Simulation summary

compound  symmetry  theory  a [Å]  lattice constant b [Å]  unit cell dimension c [Å]  crystal density [g/cm3]  average nearest-neighbor distance [Å]  average nearest-neighbor distance around Se (CN = 2) [Å]  experiment
SiSe$_2$  Ibam  HSE06+D3  5.889  10.44  5.852  3.435  2.275  2.275  a = 6.003 Å (quoted from Pearson's Handbook, on the paper's own axes), density = 3.65 g/cm³